Computed values

[r2SCAN] AlGaO3 (space group R32, no. 155), (10-14) face: E_surf = 1.68 J/m^2
[r2SCAN] scheelite-type zirconium germanate: G = 98 GPa, tensile modulus = 257 GPa
[r2SCAN] OsZrGe (space group P-62m, no. 189): E_form = -0.69 eV atom⁻¹
[HSE06] MoSmO4Cl (space group C2/m, no. 12) (remark: 4f moments left out): net magnetic moment μ = 0.00 μB per atom
[phonons at Γ and the response to a field (r2SCAN+rVV10)] Ge3TeSe2 (space group P3m1, no. 156): static relative permittivity supplied to AMSET = 76.5, effective polar-mode energy Epo = 22 meV
[PBEsol] VCoAs (space group Pnma): compression modulus = 208 GPa
[isotropic Eliashberg theory in r2SCAN] Zr2ScN3 (space group Immm, no. 71): Tc (iso. Eliashberg, r2SCAN) = 3.0 K
[r2SCAN+rVV10] Ca3Te2S (space group C2/c, no. 15): density ρ = 3.90 g cm⁻³, decomposition energy (negative if stable) = 57 meV per atom, cohesive energy per atom = 4.51 eV atom⁻¹
[HSE06] KHgO3C3N3 (space group Pnma, no. 62): cell volume per atom = 17.6 Å^3/atom [measured: volume = 16.33 Å³/atom (diffraction)]
[r2SCAN] V2In2O7 (space group C2/m, no. 12): E_form = -2.27 eV atom⁻¹
[HSE06] MgZn2S3 (space group Cmc21): E_form = -1.17 eV atom⁻¹
[r2SCAN] Zn2SrSb2 (space group P-3m1, no. 164), (0001) face: E_surf = 0.32 J/m^2